With DFT-r2SCAN, we obtain for TaNaO3 [R-3] a formation energy of -2.87 eV/atom. As measured, TaNaO3 (orthorhombic perovskite, Pnma) has a formation enthalpy of -1378 kJ/mol (powder, 298 K, oxide melt solution calorimetry with thermochemical cycle).

Calculations on SnCsIO6 [P312] with r2SCAN+rVV10 yield a formation energy of -1.21 eV/atom.

Calculations on InCrSe2 [P63/mmc] with DFT-r2SCAN yield a formation energy of -0.65 eV/atom.

Calculations on AlIr3Ca2 [P63/mmc] with DFT-r2SCAN yield a formation energy of -0.65 eV/atom.

With DFT-r2SCAN, we obtain for GaCoNi2 [Fm-3m] a formation energy of -0.17 eV/atom.

With DFT-PBE, we obtain for Mg3TeO6 [R-3] a formation energy of -2.10 eV/atom.

Calculations on ReRuCl6 [P-31m] with r2SCAN+rVV10 yield a formation energy of -0.82 eV/atom.

With r2SCAN+rVV10, we obtain for Te8Se [C2] a formation energy of -0.01 eV/atom.

Calculations on Eu2Rh5B4 [Fmmm] with DFT-r2SCAN yield a formation energy of -0.71 eV/atom.

Calculations on PtNiLiGe [Pmmm] with DFT-r2SCAN yield a formation energy of -0.46 eV/atom.

With DFT-PBE, we obtain for Al2HfGe [I4/mmm] a formation energy of -0.36 eV/atom.

With DFT-r2SCAN, we obtain for Cs2Hg2I5Br [C2] a formation energy of -1.00 eV/atom.